| formula | symmetry | case | theory | volume [Å^3/atom] | lab value |
|---|---|---|---|---|---|
| Ag₁₆Mg₇PtSi₈Se₃₂ | #111 | - | HSEsol | 24.4 | - |
| KNaAl2Te2S2 | P-1 | - | r²SCAN+rVV10 | 28.9 | - |
| Ti₃TcRh₂ | #123 | - | r²SCAN | 14.7 | - |
| BaLaMgFeO₅ | #99 | - | HSE | 13.6 | - |
| Sc2SbSe2 | R-3m | - | r²SCAN+rVV10 | 25.8 | - |
| CoHPO₃·H₂O | #7 | - | r²SCAN+U+rVV10 | 10.8 | CoPH3O4 (Pca21): volume = 10.02 Å³/atom (diffraction) |
| chalcopyrite silver indium diselenide | - | - | HSE06+D3 | 26.9 | volume = 27.27 Å³/atom (diffraction) |
| Sb₂P₃N₇ | #113 | - | r²SCAN+rVV10 | 11.7 | - |
| GeIr₄Te₇ | #146 | - | r²SCAN | 22.1 | - |
| Ca2Hf3O8 | P-1 | - | HSE | 13.3 | - |
| Y2(CN2)3 | C2/m | - | r²SCAN | 12.8 | - |
| Fe₆Ru₇Ga | #148 | - | r²SCAN | 13.1 | - |
| KNaBaO₂ | #164 | - | r²SCAN+rVV10 | 18.8 | - |
| Ag7C32AsN24 | Cm | no spin | r²SCAN+D4 | 15.2 | - |
| Y₂Be₂MnSi₂O₁₀ | #14 | - | r²SCAN+U | 10.5 | - |
| Ba₃ZnOs₂O₉ | #164 | - | r²SCAN | 13.2 | - |